[mBEEF] YSc2InN4 [Imma]: computed band gap = 1.39 eV
[HISS] PdGaF6 [P-1]: density of states within about 0.4 eV of the Fermi level = 0.327 states/eV per atom
[GAM] CrSbS3 [Pnma]: largest spin moment on one atom = 3.217 μB [expt.: ordered moment = 2.37 μB (for Cr, neutron powder diffraction)]
[PET-OMat-S (machine-learned potential)] ordered Sr0.5Ca0.5Mg3 [P4/mmm]: elastic Debye temperature = 281.5 K
[hybrid DFT (HSE06)] AgCu2PS4 [Pmn2_1], Au dopant on an Ag site, 1 in 4: computed widest gap near the Fermi level = 2.235 eV, computed gap between filled and empty levels = 2.235 eV
[PET-OMAD-S (machine-learned potential)] InGeGaTe3 [Fmm2]: volume = 26.4 Å³ per atom
[hybrid DFT (HSE06)] (0001)-oriented Fe3Ni surface [R-3m], 4.8 Å film (remark: doubtful: it includes the strain energy of another functional's geometry): surface energy = 2.29 J/m²
[DFT (PBEsol)] (11-20)-oriented BaPdCuSi surface [R3m], 6.3 Å film: density of states within about 0.2 eV of the Fermi level = 0.591 states/eV per atom
[MACE-MPA-0 (machine-learned potential)] Ba3Ni2O6 [I4/mmm]: shear modulus (Hill average) = 42.69 GPa, Young's modulus (Hill average) = 109.9 GPa, elastic constant C11 = 129.7 GPa, elastic constant C12 = 70.37 GPa, elastic constant C13 = 54.22 GPa, elastic constant C33 = 158.8 GPa
[DFT (PBEsol)] Hf5Cu3 [P4/mmm], neutral Hf vacancy (site 3 of 3), 32-atom cell, Hf-rich: formation energy = 3.36 eV
[rigid-ion Morse (force field)] Sr2CaO3 [P-3m1]: shear modulus (Hill average) = 48.00 GPa, Young's modulus (Hill average) = 121.9 GPa, elastic constant C11 = 147.0 GPa, elastic constant C12 = 50.33 GPa, elastic constant C13 = 66.01 GPa, elastic constant C33 = 135.4 GPa
[hybrid DFT (HSE06)] RuOsTe4 [P2/m], Bi dopant on an Os site, 1 in 4: computed widest gap near the Fermi level = 0.386 eV, computed gap between filled and empty levels = 0.000 eV
[MACE-MPA-0 (machine-learned potential)] MgB2S4 [I4/m]: formation energy = -0.63 eV per atom
[optB88-vdW] HfS2 [R-3m], sheet, 3 layers: electron affinity = 5.51 eV
[r²SCAN+D3(BJ)+SOC] TiTa2Nb3C3 [R3]: density of states within about 0.4 eV of the Fermi level = 0.498 states/eV per atom
[hybrid DFT (HSE06)] (010)-oriented NaMn3O6 surface [C2/m], 8.4 Å film: electron affinity = 3.70 eV